We ran MS1 on ferroelectric orthorhombic zirconia (+3% biaxial strain in the (010) plane) and found that its calculated minimum vertical band gap is 4.527 eV. Measurements on unstrained ZrO2 (monoclinic, P21/c) find a smallest direct gap of 5.3 eV (electron energy loss spectroscopy).